| crystal | space group | case | theory | remark | result | measured |
|---|---|---|---|---|---|---|
| Cu2O | Pn-3m | - | r²SCAN | - | lowest q = 0 optical phonon frequency ν_opt (minus sign if imaginary) 72.07 1/cm | - |
| Ti6AlSb2 | P-62m | - | SevenNet-l3i5 (machine-learned potential) | doubtful: it relaxed to a cell whose proportions differ from the given one's by over 8% | volume 18.2 A^3/atom | - |
| HfWNb2C4 | #47 | - | PBEsol+DMFT | - | long-time d-shell moment in the paramagnet (maximum over sites) 0.000 μB; maximum short-time (τ = 0) d-shell moment 1.653 μB; m*/m_band 1.033 | - |
| Sn2SiS3Se3 | #156 | on the lattice of Sn2GeS3Se3 | HSE06+D3(BJ) | without LO-TO splitting | maximum zone-center phonon frequency (no LO-TO splitting) 469 1/cm | - |
| AgNi2VS4 | #111 | +1.2% uniaxial strain along [110] | HSE06 | - | net spin moment 0.25 Bohr magnetons per atom | - |
| CdSi | #63 | - | vdW-DF-cx | - | calculated bandgap energy 0.00 eV | - |
| AlSb | #216 | +2.25% shear strain between [110] and [001] | GW (G₀W₀@r2SCAN) | - | calculated bandgap energy 1.80 eV | unstrained AlSb (F-43m): band gap 1.6 eV |
| CsTiO6I | #149 | -2% biaxial strain in the (0001) plane | PBEsol | - | static relative permittivity 10.1 | - |
| B2PAs | #115 | - | PBEsol | - | lowest q = 0 optical phonon frequency ν_opt (minus sign if imaginary) 245.7 1/cm | - |
| ordered Sc0.875Ga0.125N | #123 | - | PBEsol | - | elastic constant C44 163.4 GPa; Poisson's ratio (Voigt–Reuss–Hill average) 0.202; longitudinal acoustic velocity (polycrystalline average) 9.482 km/s; isotropic aggregate VS 5.797 km/s; Debye temperature from elastic constants 857.8 K | - |
| AgInSe2O8 | #12 | - | PBEsol | - | me* 0.40 m_e | - |
| Ni2Ge | Pmmn | - | PET-OMat-S (machine-learned potential) | - | formation energy -0.27 eV atom⁻¹ | Ni2Ge (Pnma): formation enthalpy -110.1 kJ/mol |
| La2AgAuO6 | #6 | - | r²SCAN | - | D_calc 7.471 g/cm^3; average nearest-neighbor distance 2.079 angstrom; unit-cell parameter a 4.022 angstrom; cell length b 5.704 angstrom; unit-cell edge length c 6.873 angstrom; lattice parameter β (conventional cell) 106.9 ° | - |
| Ru2W3CN4 | #156 | - | r²SCAN | - | D_calc 13.13 g/cm^3; average nearest-neighbor distance 2.110 angstrom; unit-cell parameter a 2.878 angstrom; unit-cell edge length c 14.48 angstrom; ⟨d⟩ from the Ru site to its 6 NNs 2.301 angstrom | - |
| In2STe2 | #44 | - | M11 | - | calculated Eg^dir 5.982 eV | - |
| NiAs-type MgTe | #194 | -3% biaxial strain in the (11-20) plane | AM05 | - | static relative permittivity 17.4 | unstrained MgTe (β, wurtzite, P63mc): static permittivity 6.1 |